First-principles data

* WC-type NbN, biaxially strained by +0.5% in the (0001) plane: PBE volume 11 Å³/atom [experiment: unstrained NbN (P-6m2): volume 10.44 Å³/atom (diffraction)]
* FeCo2CSn in P4/mmm, +0.75% biaxial strain in the (001) plane: PET-OMat-S (machine-learned potential) volume 11 Å³/atom
* GaPS2Te2 in C2: PBE+D3(BJ) volume 28 Å³/atom
* ordered Mg0.2Zn0.8S in R3m, rhombohedral, at a pressure of 16 GPa: BLYP volume 18 Å³/atom
* ordered PbS0.2Se0.8 in Immm, orthorhombic: PET-OMat-S (machine-learned potential) volume 29 Å³/atom
* SnWO5 in I4mm, tetragonal, at a pressure of 1.5 GPa: LDA volume 18 Å³/atom
* ordered GaSe0.5S0.5 in P3m1, trigonal: PET-OMat-S+D3(BJ) (machine-learned potential) volume 23 Å³/atom
* Ir2Cu in Fm-3m, cubic, at a pressure of 20 GPa: PET-OMat-S (machine-learned potential) volume 14 Å³/atom